Simulation summary

## cubic Hf$_3$SnO$_8$ (P$\bar{4}$3m)
HSE06@PBE results
computed smallest direct gap: 5.929 eV

## ScBCO, sheet
GGA-PBE results
electron effective mass: 1.07 electron masses

## rutile SnO2 (P42/mnm), -1.5% uniaxial strain along [001]
GGA-PBE results
energy relative to the unstrained cell: 2.660 meV/atom
uniaxial stress, positive in tension: -4.425 GPa

## orthorhombic InGaTe$_2$ (Pmn2$_1$)
PET-OMAD-S (machine-learned potential) results
formation energy: -0.24 eV per atom

## rhombohedral GaAlO$_3$ (R$\bar{3}$), +2.4% biaxial strain in the (10-10) plane, other dimensions held
GGA-PBE results
mean in-plane stress, positive in tension: 10.77 GPa

## monoclinic Lu$_2$TaNbO$_8$ (P2)
MACE-MPA-0 (machine-learned potential) results
shear modulus (Hill average): 55.25 GPa
Young's modulus (Hill average): 143.1 GPa
Poisson's ratio (Hill average): 0.295
longitudinal speed of sound in a polycrystal: 4.697 km/s
transverse speed of sound in a polycrystal: 2.534 km/s
elastic Debye temperature: 366.9 K

## KScTi2O6 (I-42m)
HSE03 results
computed smallest direct gap: 3.232 eV

## Si2CGe (P3m1), +1% biaxial strain in the (0001) plane, other dimensions held
GFN1-xTB (tight binding) results
density of states within about 0.4 eV of the Fermi level: 0.095 states/eV per atom
energy relative to the unstrained cell: 2.290 meV/atom
mean in-plane stress, positive in tension: 2.236 GPa

## cubic CdZnAl$_4$O$_8$ (F$\bar{4}$3m), +3% uniaxial strain along [110]
MACE-MPA-0 (machine-learned potential) results
volume: 10.4 Å³ per atom

## orthorhombic barium titanate (Amm2), +3% biaxial strain in the (001) plane
MACE-MPA-0 (machine-learned potential) results
volume: 14.1 Å³ per atom
lab value: unstrained BaTiO3 (Amm2): volume 12.87 Å³/atom (diffraction)

## trigonal TiMoS$_3$Se (P3m1)
rev-vdW-DF2 results
volume: 19.0 Å³ per atom

## rhombohedral Si$_2$GeSn (R3m)
CHGNet 0.3.0 (machine-learned potential) results
remark: doubtful: it relaxed to a cell whose proportions differ from the given one's by over 8%
volume: 24.5 Å³ per atom

## Y2ScInN4 (R3m), +1% biaxial strain in the (11-20) plane, other dimensions held
GGA-PBE results
remark: doubtful
electron effective mass: 0.38 electron masses

## trigonal Cs$_4$BiSbCl$_{12}$ (P$\bar{3}$m1)
MACE-MPA-0 (machine-learned potential) results
remark: without LO-TO splitting
highest zone-center phonon: 316 cm⁻¹

## monoclinic Y$_2$GeSiO$_7$ (Cm), +1.5% uniaxial strain along [001]
GGA-PBE results
remark: doubtful
hole mass (harmonic mean over directions): 3.734 m_e

## trigonal Ge$_3$Si (P3m1), -1.5% biaxial strain in the (0001) plane
rSCAN results
computed band gap: 0.47 eV